Calculated properties

crystal; space group; case; method; result; measured
AlB2-type zirconium boride; -; P = 2.5 GPa; PBEsol; cell volume per atom 10.0 Å³/atom; ZrB2 (P6/mmm) at ambient pressure: volume = 10.18 Å³/atom (diffraction)
otavite (CdCO3); R-3c; -; HSE06@PBE; calculated energy gap 4.67 eV; -